Simulation summary

Measurements on MnRu2Sn (Fm-3m) find an ordered moment of 3.4 μB (for Mn, 15 K, neutron powder diffraction). Calculations on MnRu2Sn (Fm-3m) with PBEsol (remark: not the ground state) yield an average DOS within approximately ±0.2 eV of the Fermi level of 0.748 states/eV per atom, an average electron speed at the Fermi level of 2.753 10⁵ m/s, a near-EF spin polarization of 90.36 % and a maximum atom-resolved spin moment of 3.119 μB.
With r2SCAN, we obtain for TaCr2N (Cmmm) an average DOS within approximately ±0.2 eV of the Fermi level of 0.670 states/eV per atom and an average electron speed at the Fermi level of 3.306 10⁵ m/s.
With rMS-RPBEl, we obtain for osmium arsenide (Os₃As₂) (P3̄m1, no. 164) an average DOS within approximately ±0.2 eV of the Fermi level of 0.701 states/eV per atom.
Calculations on intermetallic Sc₂RuCo (Fm3̄m, no. 225) with TPSS yield an average DOS within approximately ±0.2 eV of the Fermi level of 0.543 states/eV per atom and an average electron speed at the Fermi level of 5.854 10⁵ m/s.
Calculations on L12 AuNi₃ with HISS yield an average DOS within approximately ±0.2 eV of the Fermi level of 0.630 states/eV per atom, a near-EF spin polarization of -77.02 % and a maximum atom-resolved spin moment of 0.902 μB.
Calculations on ordered Hf₀.₅Ti₀.₅Ru (Fm3̄m, no. 225) ((001) in-plane biaxial strain of -1.2%) with r2SCAN yield an average DOS within approximately ±0.2 eV of the Fermi level of 0.193 states/eV per atom, an average electron speed at the Fermi level of 5.142 10⁵ m/s, an energy relative to the unstrained structure of 6.843 meV atom⁻¹ and a mean in-plane stress (negative in compression) of -5.874 GPa.
Calculations on HfZrSe₂Te₂ (C2/m, no. 12) with HSE06+D3(BJ) yield an average DOS within approximately ±0.2 eV of the Fermi level of 0.088 states/eV per atom.
With HSE06, we obtain for α-TiAu an average DOS within approximately ±0.2 eV of the Fermi level of 0.398 states/eV per atom and an average electron speed at the Fermi level of 5.411 10⁵ m/s.
With WC, we obtain for intermetallic TiPd₇ (Fm3̄m, no. 225) ((001) in-plane biaxial strain of +3%) an average DOS within approximately ±0.2 eV of the Fermi level of 1.059 states/eV per atom.
With optB86b-vdW, we obtain for TiHfSi2 (Pmc21) an average DOS within approximately ±0.2 eV of the Fermi level of 0.281 states/eV per atom.
With r2SCAN+SOC, we obtain for intermetallic Zr₅Ru₃ (P4/mmm, no. 123) (ε_[110] = -1.5%, uniaxial) an average DOS within approximately ±0.2 eV of the Fermi level of 0.647 states/eV per atom, an energy relative to the unstrained structure of 2.059 meV atom⁻¹ and a σ_uniaxial (tensile > 0) of -2.388 GPa.
Calculations on titanium selenide (TiSe) (P6₃/mmc, no. 194) with HSE06 yield an average DOS within approximately ±0.2 eV of the Fermi level of 0.355 states/eV per atom and an average electron speed at the Fermi level of 2.999 10⁵ m/s.
Calculations on intermetallic NbIrTiAl (F4̄3m, no. 216) (cell parameters taken from NbIrCuAl) with HISS yield an average DOS within approximately ±0.2 eV of the Fermi level of 0.043 states/eV per atom, a near-EF spin polarization of 92.04 % and a maximum atom-resolved spin moment of 1.835 μB.
Calculations on intermetallic Mo₃Cu (Pm3̄n, no. 223) with mBEEF (remark: doubtful: the average over energy may be far from the value at the Fermi level itself, and can even change the other way) yield an average DOS within approximately ±0.2 eV of the Fermi level of 0.696 states/eV per atom.
Calculations on Pt2Pd3 (I4/mmm) (+0.5% biaxial strain in the (110) plane) with HSE06 yield an average DOS within approximately ±0.2 eV of the Fermi level of 1.331 states/eV per atom, an energy relative to the unstrained structure of 0.145 meV atom⁻¹ and a mean in-plane stress (negative in compression) of 0.436 GPa.
With LDA, we obtain for iron copper sulfide (FeCu₄S₄) (I4̄2m, no. 121) (ε_[001] = +2%, uniaxial) an average DOS within approximately ±0.2 eV of the Fermi level of 0.398 states/eV per atom, a near-EF spin polarization of 71.39 % and a maximum atom-resolved spin moment of 2.872 μB.
Calculations on intermetallic AgRhPt₂Al₄ (P4mm, no. 99) with r2SCAN+SOC yield an average DOS within approximately ±0.2 eV of the Fermi level of 0.330 states/eV per atom.
With HSE06, we obtain for La2PdCuGe2 (P-6m2) (+2.4% uniaxial strain along [1-100]) an average DOS within approximately ±0.2 eV of the Fermi level of 0.374 states/eV per atom, an energy relative to the unstrained structure of 4.188 meV atom⁻¹ and a σ_uniaxial (tensile > 0) of 2.563 GPa.
With LDA, we obtain for SrCd2Sn2 (I4/mmm) (on the lattice of SrCd2Ge2) an average DOS within approximately ±0.2 eV of the Fermi level of 0.379 states/eV per atom.
Calculations on intermetallic Zr₄PdAg (Cmmm, no. 65) with rMS-RPBEl yield an average DOS within approximately ±0.2 eV of the Fermi level of 0.589 states/eV per atom.
With rMS-RPBEl, we obtain for infinite-layer CaCuO₂ (ε_[110] = -0.75%, uniaxial) an average DOS within approximately ±0.2 eV of the Fermi level of 0.174 states/eV per atom, an average electron speed at the Fermi level of 6.860 10⁵ m/s, an energy relative to the unstrained structure of 0.806 meV atom⁻¹ and a σ_uniaxial (tensile > 0) of -2.269 GPa.
With LDA, we obtain for intermetallic InYAl (P6₃/mmc, no. 194) an average DOS within approximately ±0.2 eV of the Fermi level of 0.404 states/eV per atom.
With rev-vdW-DF2, we obtain for yttrium lutetium copper oxide (YLuCuO₂) (I4mm, no. 107) an average DOS within approximately ±0.2 eV of the Fermi level of 0.223 states/eV per atom.
With r2SCAN+SOC, we obtain for V4InC2Sb (P-6m2) an average DOS within approximately ±0.2 eV of the Fermi level of 0.688 states/eV per atom.
Calculations on intermetallic Au₂AgIn₂Sn (P4̄m2, no. 115) ((001) in-plane biaxial strain of -0.75%) with HSE12s yield an average DOS within approximately ±0.2 eV of the Fermi level of 0.278 states/eV per atom and a mean in-plane stress (negative in compression) of -0.606 GPa.
Calculations on intermetallic Zr₅Ga (Cmmm, no. 65) with LDA (VWN) (remark: doubtful: the average over energy may be far from the value at the Fermi level itself, and can even change the other way) yield an average DOS within approximately ±0.2 eV of the Fermi level of 1.127 states/eV per atom.
Calculations on intermetallic Pd₇In (I4/mmm, no. 139) with r2SCAN+SOC yield an average DOS within approximately ±0.2 eV of the Fermi level of 1.158 states/eV per atom.
Calculations on MoN (P63/mmc) (+2.4% biaxial strain in the (10-10) plane, other dimensions held) with HSE06 yield an average DOS within approximately ±0.2 eV of the Fermi level of 0.295 states/eV per atom, an energy relative to the unstrained structure of 32.92 meV atom⁻¹ and a mean in-plane stress (negative in compression) of 21.20 GPa.
With r2SCAN+rVV10, we obtain for intermetallic LuNi₄Al (F4̄3m, no. 216) an average DOS within approximately ±0.2 eV of the Fermi level of 0.731 states/eV per atom.
With HSE06, we obtain for L12 ZnPt3 (Pm-3m) (remark: doubtful) an average DOS within approximately ±0.2 eV of the Fermi level of 0.707 states/eV per atom and an average electron speed at the Fermi level of 4.915 10⁵ m/s.
With r2SCAN+D3(BJ), we obtain for AgCu2SbTe4 (I-42m) (-0.75% biaxial strain in the (110) plane) an average DOS within approximately ±0.2 eV of the Fermi level of 0.144 states/eV per atom, an energy relative to the unstrained structure of 0.889 meV atom⁻¹ and a mean in-plane stress (negative in compression) of -0.656 GPa.
Calculations on TiNi2Si (Fm-3m) with PBEsol yield an average DOS within approximately ±0.2 eV of the Fermi level of 0.617 states/eV per atom, an average electron speed at the Fermi level of 3.019 10⁵ m/s, an isotropic shear modulus μ (Hill approximation) of 32.77 GPa, a VRH-averaged elastic modulus E of 93.45 GPa, a C11 of 220.4 GPa and a C12 of 204.1 GPa.